Calculated properties

compound & space group & case & method & remark & result & measured \\
\hline
NbPtGe & Pnma & - & mBEEF & - & calculated VBM–CBM gap 0.00 eV & band gap = 0 eV (metallic, no gap) \\
FePt2Ni & P4/mmm & Ge substituting for Fe, 1 in 8 & r²SCAN & - & a 3.863 Å; c-axis lattice parameter 3.637 Å; avg. dopant–NN distance (12 neighbors) 2.705 Å; relative change in volume per atom 0.270 % & - \\
magnesium metavanadate & C2/c & - & PBEsol & - & V/N 13.6 Å^3/atom & MgV2O6 (C2/m): volume = 11.28 Å³/atom (diffraction) \\
Sc3CoCu2 & Cmmm & - & HSE06 & - & density of states within about 0.4 eV of the Fermi energy 0.560 states/eV per atom; spin polarisation near the Fermi level -2.71 %; largest local magnetic moment (spin contribution) 1.589 μ_B & - \\
CuAg$_{12}$Au$_{3}$ & P4/mmm & - & optB88-vdW & doubtful & density of states within about 0.4 eV of the Fermi energy 0.287 states/eV per atom & - \\
Ni3In & P63/mmc & As substituting for In, 1 in 6 & r²SCAN & doubtful: the average over energy may be far from the value at the Fermi level itself, and can even change the other way & density of states within about 0.4 eV of the Fermi energy 0.850 states/eV per atom & - \\
CaPd2GeSi & I4mm & Al substituting for Si, 1 in 5 & HSE06 & - & density of states within about 0.4 eV of the Fermi energy 0.414 states/eV per atom & - \\
In$_{3}$AgAu$_{2}$Y$_{2}$Ca & Imm2 & - & PBEsol & - & V/N 22.4 Å^3/atom & - \\
MnNaCs$_{2}$H$_{6}$ & P-3m1 & - & r²SCAN & - & magnetic moment per atom 0.20 μB per atom & - \\
FeMnGe(010) surface & Pmmn & 9.4 Å film & HSE12s & - & calculated VBM–CBM gap 0.00 eV & - \\
Co$_{4}$RhTi & F-43m & $\mathrm{v_{Rh}}^{×}$, 24-atom cell & optPBE-vdW & doubtful & density of states within about 0.4 eV of the Fermi energy 1.322 states/eV per atom; spin polarisation near the Fermi level -55.24 %; net magnetic moment of the simulation cell (spin only) 22.98 μ_B; largest local magnetic moment (spin contribution) 1.515 μ_B & - \\
IrRu$_{3}$(100) surface & Pmmn & 6.4 Å film & r²SCAN & - & ⟨d$_{NN}$⟩ 2.597 Å; z$_{max}$ − z$_{min}$ of the slab's atomic positions 4.199 Å; min. internuclear distance 2.588 Å & - \\